compound  symmetry  case  experimental value  theory  result
La2Zr2O5Te2  I4/mmm  under 6 GPa pressure  -  MS0  theoretical band-gap energy 0.98 eV
Na3Sr3AsSb2  P-62m  under 1.5 GPa pressure  -  PET-OMat-S (machine-learned potential)  mean atomic volume 29.6 Å^3/atom
Cu2CoSiSe4  I-42m  -  -  HSE  magnetic moment per atom 0.00 Bohr magnetons per atom
h-MgO  P63/mmc  +0.75% biaxial strain in the (11-20) plane  unstrained MgO (Fm-3m): band gap = 7.8 eV  TPSSh  theoretical minimum direct energy gap 4.289 eV; energy relative to the unstrained structure 0.789 meV per atom; mean in-plane normal stress in the tension-positive convention 1.426 GPa